Task: estimate the DFT-r2SCAN result for TaNb4N5 (P-6m2) (-1% axial strain in the [11-20] direction).
Answer: atomic volume 10.8 Å3/atom

Q: What does PET-OMat-S (machine-learned potential) give for Hf2ZrSiO8 (P2)?
A: The atomic volume is 12.8 Å3/atom.

Q: What does PBE+D3(BJ) give for Hf2Zr2S3Se5 (P3m1) (+3% biaxial strain in the (0001) plane)?
A: The atomic volume is 24.4 Å3/atom.

Task: estimate the GFN1-xTB (tight binding) result for GeSn9 (R3m).
Answer: atomic volume 33.1 Å3/atom

Q: What does vdW-DF-C09 give for MgCdSe2 (P3m1)?
A: The atomic volume is 27.6 Å3/atom.

Task: estimate the DFT-PBE result for BaSc2TiO6 (R32) (under an applied pressure of 5 GPa).
Answer: atomic volume 12.9 Å3/atom

Q: What does MACE-MPA-0 (machine-learned potential) give for LaLuY2O6 (P3m1)?
A: The atomic volume is 14.2 Å3/atom.

Task: estimate the DFT-PBE result for Hf4C3N (R-3m).
Answer: atomic volume 12.4 Å3/atom

Task: estimate the DFT-PBE result for NbW2 (P-3m1).
Answer: atomic volume 16.6 Å3/atom

Q: What does rigid-ion Morse (force field) give for ZrSi2O6 (C222) (biaxially strained by +1.5% in the (001) plane)?
A: The atomic volume is 17.9 Å3/atom.

Task: estimate the DFT-PBEsol result for cesium copper trichloride (P6_3/mmc).
Answer: atomic volume 25.5 Å3/atom
Measurements on CsCuCl3 (P6122) find a volume of 26.94 Å³/atom (diffraction).

Q: What does WC give for PtNiSi2 (Pmn21)?
A: The atomic volume is 13.6 Å3/atom.

Task: estimate the DFT (LDA) result for wurtzite aluminum nitride (biaxially strained by -2.4% in the (0001) plane).
Answer: atomic volume 9.9 Å3/atom
Experiment gives unstrained AlN (P63mc) a volume of 10.43 Å³/atom (diffraction).

Q: What does PBE+D3(BJ) give for B2 AgZn?
A: The atomic volume is 15.2 Å3/atom.
When it is measured, the volume is 15.72 Å³/atom (diffraction).

Q: What does MEAM (force field) give for CoFe (Cmmm) (-0.5% axial strain in the [001] direction)?
A: The atomic volume is 11.4 Å3/atom.
In the lab, unstrained CoFe (Pm-3m) shows a volume of 11.66 Å³/atom (diffraction).

Task: estimate the DFT-PBEsol result for GaAl7As8 (C2/m).
Answer: atomic volume 18.2 Å3/atom

Task: estimate the DFT-PBEsol result for Cs4SnS4 (P-43m).
Answer: atomic volume 36.9 Å3/atom

Task: estimate the MACE-MPA-0 (machine-learned potential) result for rock-salt hafnium nitride (Fm-3m) (under an applied pressure of 10 GPa).
Answer: atomic volume 11.3 Å3/atom
Experiment gives HfN (Fm-3m) at ambient pressure a volume of 11.53 Å³/atom (diffraction).

Task: estimate the rSCAN result for wurtzite LiF (P63mc).
Answer: atomic volume 9.9 Å3/atom
In experiments on LiF (Fm-3m), the volume is 8.17 Å³/atom (diffraction).

Task: estimate the PBEsol+D3(BJ) result for 2H-tin disulfide (P-3m1) (biaxially strained by +1% in the (0001) plane).
Answer: atomic volume 21.2 Å3/atom

Task: estimate the DFT (LDA) result for Mn2Rh3Ni3 (P-4m2).
Answer: atomic volume 11.6 Å3/atom

Q: What does DFT-PBE give for layered perovskite distrontium ruthenate?
A: The atomic volume is 14.0 Å3/atom.
In the lab, it shows a volume of 13.63 Å³/atom (295 K, diffraction).

Q: What does DFT-PBEsol give for CsCl-type IrGa (Pm-3m)?
A: The atomic volume is 13.8 Å3/atom.
In experiments on it, the volume is 13.55 Å³/atom (diffraction).

Q: What does DFT-r2SCAN give for Ba2SnPbO6 (Fm-3m)?
A: The atomic volume is 15.0 Å3/atom.